Simulation summary

cesium mercury indium fluoride (CsHgInF6) in P312
functional: HSE06
calculated electronic band gap: 5.03 eV

ordered Al0.25In0.75P0.5As0.25Sb0.25 in P1
functional: SCAN
calculated direct band gap: 0.771 eV

Al2CO in P-4m2
functional: RPA@r2SCAN
E_form: -1.50 eV/atom

intermetallic TiNbGaAl in Pmmm, (100)-plane biaxial strain: -2%
functional: r²SCAN
remark: without LO-TO splitting
highest Γ-point phonon frequency: 347 cm⁻¹

Ca4PTe2Cl in I4/mmm
functional: PBEsol
E_form: -1.65 eV/atom

intermetallic Nb2Ni in P6_3/mmc
functional: r²SCAN
remark: without LO-TO splitting
highest Γ-point phonon frequency: 210 cm⁻¹

Rb4Na2AsP in P-6m2
functional: r²SCAN
E_form: -0.41 eV/atom

strontium gold indium germanide (SrAuIn2Ge) in I4mm
functional: OFR2
near-Fermi-level density of states (DOS, window half-width ≈ 0.2 eV): 0.247 states/eV per atom

In2Ge2Te7 in Fd-3m
functional: PBEsol
lowest optical phonon frequency at Γ (imaginary shown as negative): -43.95 cm⁻¹

ordered RbIBr0.5Cl1.5 in R3m
functional: SG4
directional harmonic mean hole mass ⟨1/mh*⟩⁻¹: 1.367 mₑ
Hill-averaged shear modulus GH: 3.47 GPa
E_Hill: 9.13 GPa
Γ-point frequency of the computational cell's topmost phonon branch: 262.8 cm⁻¹
ΔE_mix vs. R-3m RbIBr2 and R-3m RbICl2: 2.404 meV/atom
ν (Hill average): 0.315

CaZrP2O8 in P-3m1
functional: SevenNet-0 (machine-learned potential)
E_form: -2.78 eV/atom

hafnium vanadium silicide (HfVSi) in P4/nmm
functional: PBEsol+SOC
near-Fermi-level density of states (DOS, window half-width ≈ 0.2 eV): 0.454 states/eV per atom

intermetallic NbAgCo3Ni in R3m
functional: PBEsol
volume: 12.2 Å³/atom

cubic CaGeO3 perovskite
functional: rigid-ion Morse (force field)
volume: 10.5 Å³/atom
measured: CaGeO3 (Pnma): volume = 10.32 Å³/atom (diffraction)

Sr2CuO2I in R-3m
functional: PBEsol
remark: without LO-TO splitting
highest Γ-point phonon frequency: 642 cm⁻¹

Rb2Ga2SiGe in P-6m2, +3% biaxial strain in the (0001) plane, other dimensions held
functional: r²SCAN
strain-induced change in total energy: 19.52 meV/atom
average of the two in-plane principal stresses (tension taken as positive): 3.261 GPa